Calculated properties

HfGa4 (I4/mmm) was studied in PBE, where its cell volume per atom equals 17.9 A^3/atom.
matlockite-type strontium bromide fluoride (P4/nmm) was studied in r2SCAN, where its cell volume per atom equals 21.9 A^3/atom.
Within r2SCAN, orthorhombic TlCdSr (Pnma) is found to have a cell volume per atom of 29.8 A^3/atom.
Within r2SCAN, BaHf2VN5 (Immm) is found to have a cell volume per atom of 12.4 A^3/atom.
Within r2SCAN+U, monoclinic MnOF (C2/m) is found to have a cell volume per atom of 11.2 A^3/atom.
monoclinic BeKSbF<sub>6</sub> (P2<sub>1</sub>) was studied in r2SCAN, where its cell volume per atom equals 15.8 A^3/atom.
trigonal CdMg<sub>5</sub>As<sub>2</sub>P<sub>2</sub> (P3m1) was studied in r2SCAN+rVV10, where its cell volume per atom equals 20.4 A^3/atom.
Within r2SCAN, tetragonal Zn<sub>2</sub>Au<sub>2</sub>Rh (I4/mmm) is found to have a cell volume per atom of 15.0 A^3/atom.
trigonal NiTeSe (P3m1) was studied in PBE, where its cell volume per atom equals 20.7 A^3/atom.
Within r2SCAN, Li4CaMgO4 (P-3m1) is found to have a cell volume per atom of 9.4 A^3/atom.
Within r2SCAN+rVV10, monoclinic ScTl<sub>5</sub>O<sub>4</sub> (P2/c) is found to have a cell volume per atom of 20.0 A^3/atom.
orthorhombic YLaF<sub>6</sub> (Pmn2<sub>1</sub>) was studied in r2SCAN, where its cell volume per atom equals 13.2 A^3/atom.
Within HSE06, spinel dicobalt titanate (Fd-3m) is found to have a cell volume per atom of 10.7 A^3/atom.
Within r2SCAN, Zr3N3SBr (Cmcm) is found to have a cell volume per atom of 17.6 A^3/atom.
Within r2SCAN, tetragonal BeBaAsH (P4/nmm) is found to have a cell volume per atom of 19.3 A^3/atom.
tetragonal CoCaC (P4<sub>2</sub>/mmc) (spin-paired calculation) was studied in r2SCAN, where its cell volume per atom equals 15.6 A^3/atom.
Within r2SCAN, RuPdSb6 (C2/m) is found to have a cell volume per atom of 25.7 A^3/atom.
Within r2SCAN, tetragonal cupric metaphosphate (I-42d) is found to have a cell volume per atom of 13.6 A^3/atom. Experimentally, CuP2O6 (C2/c) has a volume of 11.86 Å³/atom (diffraction).
Lu3NS3 (P63/m) was studied in r2SCAN, where its cell volume per atom equals 22.0 A^3/atom.
Within PBE, triclinic Cu<sub>2</sub>Na<sub>2</sub>Si<sub>4</sub>O<sub>11</sub> (P-1) is found to have a cell volume per atom of 14.5 A^3/atom. Experiment gives it a volume of 13.62 Å³/atom (298 K, diffraction).
Within r2SCAN+rVV10, tetragonal ReCrZnO<sub>6</sub> (P4<sub>2</sub>nm) is found to have a cell volume per atom of 10.4 A^3/atom.
Within r2SCAN, LuHfTaO6 (Cc) is found to have a cell volume per atom of 11.7 A^3/atom.
tetragonal Mn<sub>2</sub>CoRbO<sub>4</sub> (I-4) was studied in r2SCAN, where its cell volume per atom equals 13.6 A^3/atom.
Within r2SCAN+rVV10, monoclinic BeTlF<sub>3</sub> (Cm) (spin-paired calculation) is found to have a cell volume per atom of 16.5 A^3/atom.
orthorhombic Mn<sub>2</sub>Tl<sub>7</sub>F<sub>11</sub> (Pmm2) was studied in r2SCAN+U, where its cell volume per atom equals 18.4 A^3/atom.
tetragonal GaIr<sub>5</sub>Sc<sub>2</sub>B<sub>2</sub> (P4/mbm) was studied in PBE, where its cell volume per atom equals 13.6 A^3/atom.
hexagonal potassium nickel(IV) periodate (P-6c2) (spin-paired calculation) was studied in PBE, where its cell volume per atom equals 15.1 A^3/atom.
Within PBE, hexagonal Sn<sub>2</sub>ScCsS<sub>6</sub> (P6<sub>3</sub>/mcm) is found to have a cell volume per atom of 31.6 A^3/atom.
Within HSE06, rhombohedral WKF<sub>7</sub> (R3m) is found to have a cell volume per atom of 20.1 A^3/atom.
tetragonal Mo<sub>2</sub>CsI<sub>2</sub>Br<sub>5</sub> (I-42d) was studied in r2SCAN+U+rVV10, where its cell volume per atom equals 33.0 A^3/atom.
Within r2SCAN, FeNiSi2 (R3) is found to have a cell volume per atom of 10.8 A^3/atom.
cubic BiPd<sub>6</sub>Ce (Fm-3m) was studied in r2SCAN, where its cell volume per atom equals 17.6 A^3/atom.